Computed values

crystal, space group, system, experiment, functional, remark, result
ordered Sn0.5Si0.5O2(100) slab, Pmn21, 5.9 Å slab, -, PBE0@PBE, -, theoretical smallest direct gap 3.880 eV
L12 Pd3Fe(111) slab, -, 8.8 Å slab, -, SevenNet-0 (machine-learned potential), -, surface energy 1.15 J/m2
Cd2HgSTe2(010) slab, Imm2, 6.7 Å slab, -, WC, -, theoretical smallest direct gap 0.969 eV
galena (PbS), Fm-3m, -, "shear modulus 31.9 GPa (galena, 298 K, isotropic average), Young's modulus 84 GPa (cubic, polycrystal, 293 K), C11 124 GPa (300 K), C12 29.8 GPa (300 K), C44 24.8 GPa (300 K), Poisson's ratio 0.27 (295 K, Voigt-Reuss-Hill average of measured elastic constants)", PBE, -, shear modulus (Hill average) 29.57 GPa; Young's modulus (Hill average) 74.64 GPa; elastic constant C11 122.0 GPa; elastic constant C12 17.46 GPa; elastic constant C44 19.81 GPa; Poisson's ratio (Hill average) 0.262
YScN2(110) slab, P4/mmm, 7.1 Å slab, -, PBE, -, theoretical band gap 0.18 eV
beta-Ga2O3, C2/m, "(100) surface, 6.0 Å film", -, PBE, doubtful: it includes the strain energy of another functional's geometry, surface energy 0.38 J/m2
ordered Ta0.5Nb0.5WC2, P3m1, "antimony atom occupying a niobium lattice site, 1-in-4 replacement", -, PBE, doubtful: it includes the strain energy of another functional's geometry, substitution energy 6.89 eV
SiGeAs2O, P21, -, -, PBE+D3, -, formation energy -0.52 eV/atom
ordered InSe0.5S0.5, P-3m1, "2D form, thickness 1 layer", -, HSE06@PBE, -, theoretical smallest direct gap 2.530 eV
rock-salt InN(001) slab, -, 4.7 Å slab, -, PBE, -, mean distance to the nearest neighbour 2.319 Å; distance between the film's outermost nuclei 2.342 Å; shortest distance between two atoms 2.319 Å
A7 Sb(0001) slab, -, 7.4 Å slab, "Sb (rhombohedral, R-3m): work function 4.6 eV", PBEsol, -, work function 4.34 eV
TiCrN2, P4/mmm, "(110) surface, 4.2 Å film", -, PBE, -, density of states within about 0.2 eV of the Fermi level 0.451 states/eV per atom; spin polarisation near the Fermi level 18.56 %; largest spin moment on one atom 2.374 μB